First-principles data

When NbSbP2O10 (#99) is calculated with DFT-r2SCAN, the length of lattice vector a is 6.441 Å, the unit-cell edge length c is 3.935 Å, the ρ is 4.441 g/cm³, the average nearest-neighbor distance ⟨d$_{NN}$⟩ is 1.626 Å, the shortest Nb–X distance (X in the first shell) is 1.776 Å and the maximum distance from Nb to its first-shell neighbors is 2.158 Å.
We ran DFT-PBEsol on In2AlP2As (P-3m1) and found that its length of lattice vector a is 3.780 Å, its unit-cell edge length c is 9.477 Å, its ρ is 5.572 g/cm³ and its average nearest-neighbor distance ⟨d$_{NN}$⟩ is 2.656 Å.
We ran DFT-r2SCAN on RbH2SI (Pmma) and found that its length of lattice vector a is 10.02 Å, its b is 5.206 Å, its unit-cell edge length c is 6.381 Å, its ρ is 2.459 g/cm³ and its average nearest-neighbor distance ⟨d$_{NN}$⟩ is 2.077 Å.
We ran DFT-r2SCAN on BaSr$_3$SbBr$_5$ (Imm2) (-0.8% (010) biaxial strain) and found that its length of lattice vector a is 4.745 Å, its b is 8.721 Å, its unit-cell edge length c is 18.04 Å, its ρ is 4.101 g/cm³, its average nearest-neighbor distance ⟨d$_{NN}$⟩ is 3.142 Å and its shortest Sb–X distance (X in the first shell) is 3.223 Å.
When VPd$_3$ (Fmmm) is calculated with DFT-r2SCAN, the length of lattice vector a is 5.451 Å, the b is 5.453 Å, the unit-cell edge length c is 7.786 Å, the ρ is 10.62 g/cm³, the average nearest-neighbor distance ⟨d$_{NN}$⟩ is 2.726 Å and the average distance from Pd to its 12 nearest neighbors is 2.735 Å.
We ran DFT-r2SCAN on WO$_2$ (Fm$\bar{3}$m) (under 15 GPa pressure) and found that its length of lattice vector a is 4.850 Å, its ρ is 12.57 g/cm³, its average nearest-neighbor distance ⟨d$_{NN}$⟩ is 2.100 Å, its shortest O–X distance (X in the first shell) is 2.100 Å, its maximum distance from O to its first-shell neighbors is 2.100 Å and its change in cell volume is -4.116 %. Experiment gives WO2 (monoclinic, P21/c) at ambient pressure a density of 10.82 g/cm³ (X-ray density).
We ran DFT-r2SCAN on Sr$_2$AsCl (R$\bar{3}$m) (+3% (0001) biaxial strain) and found that its length of lattice vector a is 4.648 Å, its unit-cell edge length c is 20.67 Å, its ρ is 3.678 g/cm³, its average nearest-neighbor distance ⟨d$_{NN}$⟩ is 3.144 Å, its shortest Sr–X distance (X in the first shell) is 3.096 Å and its maximum distance from Sr to its first-shell neighbors is 3.289 Å.
We ran HSE06+D3 on AuC2N3 (Cmcm) (-1.2% biaxial strain in the (001) plane) and found that its length of lattice vector a is 3.508 Å, its b is 6.101 Å, its unit-cell edge length c is 16.67 Å, its ρ is 4.897 g/cm³, its average nearest-neighbor distance ⟨d$_{NN}$⟩ is 1.312 Å and its shortest Au–X distance (X in the first shell) is 1.955 Å.
We ran DFT-r2SCAN on MgZn$_2$N$_2$ (P$\bar{3}$m1) (-1% (0001) biaxial strain) and found that its length of lattice vector a is 3.278 Å, its unit-cell edge length c is 5.782 Å, its ρ is 5.650 g/cm³, its average nearest-neighbor distance ⟨d$_{NN}$⟩ is 2.070 Å, its shortest Zn–X distance (X in the first shell) is 2.009 Å and its maximum distance from Zn to its first-shell neighbors is 2.009 Å.
We ran DFT-r2SCAN on Cu$_2$CdSnTe$_4$ (I$\bar{4}$2m) and found that its length of lattice vector a is 6.256 Å, its unit-cell edge length c is 12.37 Å, its ρ is 5.958 g/cm³ and its average nearest-neighbor distance ⟨d$_{NN}$⟩ is 2.645 Å. In experiments on it, a = 6.196 Å (tetragonal) and the density is 6.1318 g/cm³ (tetragonal, calculated from lattice parameters, X-ray diffraction).
When RhAl$_5$ (I4/mcm) is calculated with DFT-r2SCAN, the length of lattice vector a is 6.387 Å, the unit-cell edge length c is 9.668 Å, the ρ is 4.005 g/cm³ and the average nearest-neighbor distance ⟨d$_{NN}$⟩ is 2.557 Å.
We ran DFT-r2SCAN on KAuSe (Cmcm) and found that its length of lattice vector a is 6.512 Å, its b is 8.129 Å, its unit-cell edge length c is 6.804 Å, its ρ is 5.810 g/cm³ and its average nearest-neighbor distance ⟨d$_{NN}$⟩ is 2.730 Å. In the lab, KAuSe (Cmcm) shows a = 6.494, b = 8.107, c = 6.672 Å (diffraction, on the paper's own axes).